orthorhombic lead(IV) oxide in Pbca, No. 61
functional: r2SCAN
volume per atom: 13.3 Å³/atom
observed: PbO2 (P42/mnm): volume = 13.88 Å³/atom (diffraction)

monoclinic ZnSc3InGa4TiO15 in C2, No. 5
functional: r2SCAN
optical permittivity ε_opt: 4.02
frequency of the softest optical mode at the Brillouin-zone center: 32 cm^-1

monoclinic LuYO2(O2) in Cm, No. 8
functional: r2SCAN
volume per atom: 12.5 Å³/atom

cubic MgVOsIr in F-43m, No. 216, (311) face
functional: r2SCAN
specific surface energy: 2.88 J m-2